Computed values

MACE-MPA-0 (machine-learned potential) gives NbNiAl [F-43m] a formation energy of -0.30 eV atom⁻¹.
HSE06 predicts that Mg3Sn3S2Se4 [P-3m1] (remark: doubtful: it includes the strain energy of another functional's geometry) has a formation energy of -0.87 eV atom⁻¹.
BEEF-vdW gives L12 Pt3Pb [Pm-3m] a formation energy of -0.10 eV atom⁻¹.
PET-OMat-S (machine-learned potential) gives Nb2PtNi [P4/mmm] a formation energy of -0.40 eV atom⁻¹.
PET-OMAD-S (machine-learned potential) gives CuIn2 [Fm-3m] a formation energy of -0.03 eV atom⁻¹.
r2SCAN gives Ag2CdSnS2Se2 [Fmm2] a formation energy of -0.44 eV atom⁻¹.
PET-OMAD-S (machine-learned potential) predicts that HgZn4S4Se [R3m] has a formation energy of -0.65 eV atom⁻¹.
PBEsol+D3(BJ) gives CaSnF6 [P312] a formation energy of -3.09 eV atom⁻¹.
HSE06 gives Ba3Fe2PbS9 [P-3m1] a formation energy of -0.95 eV atom⁻¹.
PBEsol gives AgMg2AlS4 [I-42m] a formation energy of -1.10 eV atom⁻¹.
LDA gives Cs2TeCl4Br2 [I4/mmm] (remark: doubtful: it includes the strain energy of another functional's geometry) a formation energy of -1.46 eV atom⁻¹.
r2SCAN gives ScAuSe2 [R-3m] a formation energy of -1.20 eV atom⁻¹.
r2SCAN+D3(BJ)-ATM gives Y2VAsO8 [I-4m2] (remark: doubtful: it includes the strain energy of another functional's geometry) a formation energy of -2.99 eV atom⁻¹.
As measured, AuSn (P63/mmc) has a formation enthalpy of -0.158 eV per atom (at 273 K, by metal solution calorimetry). RPA@r2SCAN predicts that δ-AuSn has a formation energy of -0.11 eV atom⁻¹.
BEEF-vdW predicts that EuAgSeF [P4/nmm] has a formation energy of -2.05 eV atom⁻¹.
LDA predicts that YSbOS2 [P4/nmm] (remark: doubtful: it includes the strain energy of another functional's geometry) has a formation energy of -1.91 eV atom⁻¹.